Calculated properties

## Zn2NCl (Pna21), (010) surface, 10.9 Å film
MACE-MPA-0+D3(BJ) (machine-learned potential) results
E_surf: 0.91 J m⁻²

## alpha-cristobalite-like carbon dioxide, (001) surface, film 12.7 angstroms in thickness
B3LYP results
computed E_gap: 7.94 eV

## Zn₂SSe (R3m), (112̄0) surface, film 5.8 angstroms in thickness
PBEsol results
average nearest-neighbor distance: 2.301 angstrom
z_max − z_min of the slab's atomic positions: 4.325 angstrom
separation of the closest pair of atoms: 2.247 angstrom

## GeSi5N8 (I-4), Ce substituting for Si (site 2 of 2), 1 in 10
PBE results
computed widest DOS gap near the Fermi level EF: 1.089 eV
computed highest occupied to lowest unoccupied eigenvalue gap: 1.089 eV

## Cs₂O (cesium oxide) (R3̄m), (112̄0) surface, film 10.7 angstroms in thickness
PBE+D3(BJ) results
valence band maximum below the vacuum level: 2.11 eV

## gamma′-trinickel aluminide, (111) surface, film 4.1 angstroms in thickness
PBEsol results
density of states within about 0.2 eV of the Fermi energy: 1.221 states/eV per atom
spin polarization around the Fermi energy: -58.94 %
maximum local spin moment: 0.358 Bohr magnetons

## galena (lead sulfide) (Fm3̄m), (110) surface, film 6.3 angstroms in thickness
PBE results
E_vac − EF: 4.20 eV
experimental value: PbS (Fm-3m): work function 4.8 eV

## chalcopyrite CuBS₂, (110) surface, film 5.3 angstroms in thickness
PBE results
E_vac − E_CBM: 4.48 eV

## SrAl₂Si₂ (P3̄m1), (112̄0) surface, film 12.5 angstroms in thickness
r2SCAN results
valence band maximum below the vacuum level: 3.64 eV

## PbCaTi₂O₆ (I4̄2m)
PBE results
V/N: 12.0 A^3/atom

## Sc2Ta2GaAs (F222), neutral Ga-on-As antisite, 36-atom cell
PBEsol results
density of states within about 0.4 eV of the Fermi energy: 0.567 states/eV per atom

## SnGeSi₆ (Amm2)
PW91 results
remark: doubtful: it includes the strain energy of another functional's geometry
formation energy referenced to the Cmcm phases of GeSi₃ and SnSi₃: -8.084 meV atom⁻¹

## Cr (Im-3m), (111) surface, 4.1 Å film
PBEsol results
density of states within about 0.2 eV of the Fermi energy: 0.860 states/eV per atom

## MgLaHg₂ (Fm3̄m)
PBE results
formation energy from the elements: -0.50 eV atom⁻¹

## Ta₅Al₂C₃ (R3̄m), Ge_Al, x_Ge = 16.7%
SCAN results
density of states within about 0.4 eV of the Fermi energy: 0.251 states/eV per atom

## LaYTa₂O₈ (C2), neutral Hᵢ, relative to the pure elements, supercell of 24 atoms
LDA results
formation enthalpy: 1.49 eV

## In₂AlAs₃ (I4̄m2), (100) surface, film 8.4 angstroms in thickness
PBEsol results
E_surf: 0.62 J m⁻²

## HfTe₂ (hafnium ditelluride) (P3̄m1), neutral Fᵢ, supercell of 27 atoms
r2SCAN results
density of states within about 0.4 eV of the Fermi energy: 0.225 states/eV per atom

## MgZn₇O₈ (Pm), neutral Va_O (site 2 of 8), supercell of 32 atoms
HSE06@PBE results
computed widest DOS gap near the Fermi level EF: 2.424 eV
computed highest occupied to lowest unoccupied eigenvalue gap: 2.424 eV

## Pb2TiHfO6 (Pmm2)
revPBE results
computed widest DOS gap near the Fermi level EF: 2.315 eV
computed highest occupied to lowest unoccupied eigenvalue gap: 2.315 eV

## AlBN₂ (Pmc2₁), (010) surface, film 5.0 angstroms in thickness
vdW-DF results
valence band maximum below the vacuum level: 6.22 eV

## NbMnC (Pnc2), N_C (next to 2 Mn and 4 Nb), substitution level 1/8
r2SCAN results
density of states within about 0.4 eV of the Fermi energy: 0.476 states/eV per atom
spin polarization around the Fermi energy: 9.62 %
net μ_spin per cell: 17.38 Bohr magnetons
maximum local spin moment: 2.567 Bohr magnetons

## Cd₂SSe (P4/nmm)
r2SCAN+rVV10 results
density of states within about 0.4 eV of the Fermi energy: 0.115 states/eV per atom

## TiMoC (P3m1), neutral Mo_Ti, relative to the pure elements, supercell of 27 atoms
PBE results
formation enthalpy: 0.78 eV

## PtPdSi₂ (Pmc2₁), (010) surface, film 6.0 angstroms in thickness
r2SCAN results
computed E_gap: 0.00 eV

## In2Ga2AlAs5 (R3m), (11-20) surface, 4.1 Å film
PBEsol results
E_surf: 0.50 J m⁻²

## Bi₂InSbTe₆ (Pm), 2D slab, 2L
PBEsol+D3(BJ) results
remark: doubtful: the gap is so narrow that the bands may be crossed or inverted
computed E_gap: 0.11 eV

## GeSiO₄ (P2₁), N_O (site 1 of 4), substitution level 1/16
PBE0@PBE results
remark: doubtful
computed widest DOS gap near the Fermi level EF: 3.848 eV

## perovskite barium zirconium sulfide
rSCAN results
computed E_gap: 1.38 eV
experimental value: band gap 1.81 eV (distorted perovskite, ceramic, 300 K, photoluminescence)

## Si₄GeSn₃ (R3m)
LDA results
density of states within about 0.4 eV of the Fermi energy: 0.060 states/eV per atom

## Ag₆ZnSi (Pmm2), In_Zn, substitution level 1/4
PBE results
substitution energy E_sub: 0.19 eV

## MgCr2O4 (I41/amd), neutral H interstitial, 28-atom cell
PBE results
net μ_spin per cell: 1 Bohr magnetons
maximum local spin moment: 3.635 Bohr magnetons